DFT results

Q: What does PBE+D3 give for the Ga₂AlAs₃(112̄0) surface (space group P3m1, no. 156) (thickness t = 4.0 Å)?
A: The ionisation energy is 5.4 eV.

Q: What does PBEsol give for the (11-20) surface of In3AlP4 (space group P3m1) (4.1 Å film)?
A: The ionisation energy is 5.7 eV.

Task: estimate the PBE0@PBE result for an atomically thin sheet of BN (space group P6̄m2, no. 187) (4 ML) (remark: doubtful).
Answer: ionisation energy 7.0 eV

Q: What does PBE give for an atomically thin sheet of WSSe (space group Cm, no. 8) (1 ML) (remark: doubtful)?
A: The ionisation energy is 5.6 eV.

Task: estimate the PBEsol result for the rock-salt SnSe(1 1 0) surface (space group Fm3̄m, no. 225) (thickness t = 4.2 Å).
Answer: ionisation energy 4.8 eV
Measurements on SnSe (orthorhombic (GeS-type, Pnma)) find an ionisation energy of 4.92 eV ((100) face, XPS secondary cut-off).

Task: estimate the MS2 result for the ordered CdS₀.₅Se₀.₅(112̄0) surface (space group P3m1, no. 156) (thickness t = 4.2 Å).
Answer: ionisation energy 6.2 eV

Task: estimate the LDA result for an atomically thin sheet of Pt₃SSe₅ (remark: doubtful).
Answer: ionisation energy 6.2 eV

Q: What does rev-vdW-DF2 give for an atomically thin sheet of TiPt₂S₂Se₄ (space group Cm, no. 8) (1 ML) (remark: doubtful)?
A: The ionisation energy is 5.6 eV.

Q: What does revPBE give for the (1 0 0) surface plane of stishovite (SiO₂) (space group P4₂/mnm, no. 136) (thickness t = 18.9 Å)?
A: The ionisation energy is 8.2 eV.
Experimentally, SiO2 (amorphous) has an ionisation energy of 9.4 eV.

Q: What does HSEsol give for the (010) surface of GeSiO4 (space group Cmmm) (9.3 Å film)?
A: The ionisation energy is 8.9 eV.

Task: estimate the PBEsol result for the ferroelectric LiNbO₃(112̄0) surface (thickness t = 5.1 Å).
Answer: ionisation energy 6.4 eV

Task: estimate the LDA result for the HfO₂(0 1 0) surface (space group P2₁2₁2, no. 18) (thickness t = 5.1 Å).
Answer: ionisation energy 5.2 eV

Task: estimate the PBE result for an atomically thin sheet of SnGeNBr.
Answer: ionisation energy 5.3 eV

Q: What does r2SCAN give for the B₃Al₂As₅(1 0 0) surface (space group C2, no. 5) (thickness t = 16.5 Å)?
A: The ionisation energy is 4.8 eV.

Task: estimate the PBEsol result for the YNbO₄(0 0 1) surface (space group P2₁, no. 4) (thickness t = 5.3 Å).
Answer: ionisation energy 3.6 eV

Task: estimate the PBE result for a sheet of WS2.
Answer: ionisation energy 5.6 eV

Task: estimate the PBE result for the perovskite LaLuO₃(0 0 1) surface (thickness t = 11.6 Å).
Answer: ionisation energy 5.0 eV

Q: What does r²SCAN+rVV10 give for an atomically thin sheet of SiS₂ (space group P2₁/c, no. 14) (3 ML)?
A: The ionisation energy is 6.8 eV.

Q: What does PBE0@PBE give for the (100) surface of LaSi2NbO8 (space group I-4m2) (7.0 Å film)?
A: The ionisation energy is 8.7 eV.

Q: What does PBE give for the zinc-blende BP(1 1 0) surface (space group F4̄3m, no. 216) (thickness t = 6.4 Å)?
A: The ionisation energy is 5.8 eV.

Task: estimate the PBE+D3(BJ) result for the monoclinic NaOH(0 1 0) surface (thickness t = 8.4 Å).
Answer: ionisation energy 4.2 eV

Q: What does HSE06@PBE give for the beta-BiAsO₄(0 0 1) surface (thickness t = 5.9 Å)?
A: The ionisation energy is 8.3 eV.

Task: estimate the PBE result for the In₃PAsSb(112̄0) surface (space group P3m1, no. 156) (thickness t = 4.4 Å).
Answer: ionisation energy 5.1 eV

Q: What does PBEsol+D3(BJ) give for the (110) surface of BeZnSe2 (space group I-42d) (9.7 Å film)?
A: The ionisation energy is 5.9 eV.